Calculated properties

formula	symmetry	case	method	remark	result	expt.
zeta-Fe2N-type W2C	-	-	DFT (PBEsol)	-	DOS near EF (about ±0.4 eV) 0.474 states/eV per atom	-
ZrN (zirconium nitride)	P63/mmc	-1% biaxial strain in the (11-20) plane	PET-MAD-S 1.6 (machine-learned potential)	-	strain energy Es 4.180 meV per atom; mean biaxial stress (tension positive) -5.721 GPa	-
Cu2CoSnS4	I-42m	-	SevenNet-0 (machine-learned potential)	-	E_f -0.3 eV/atom	-
CaS2 (calcium sulfide)	I4/mmm	-	PBE+D4	-	V/N 23 Å³/atom	-
Sb2Se3	Pnma	+1.5% uniaxial strain along [010], other dimensions held	MACE-MPA-0+D3(BJ) (machine-learned potential)	-	strain energy Es 1.026 meV per atom; uniaxial stress (tension positive) 0.788 GPa	-
fluorite-type Al2Cu	Fm-3m	-	DFT-LDA	-	V/N 15 Å³/atom	Al2Cu (I4/mcm): volume = 14.96 Å³/atom (diffraction)
Ga2AlAs3	C222	-	PBE+D3(BJ)	-	calculated E_gap 0.8 eV	-
BiFeO3 (bismuth iron oxide)	R3m	-	DFT (PBE)	doubtful: it includes the strain energy of another functional's geometry	energy relative to the C2/m phase 17.60 meV per atom	-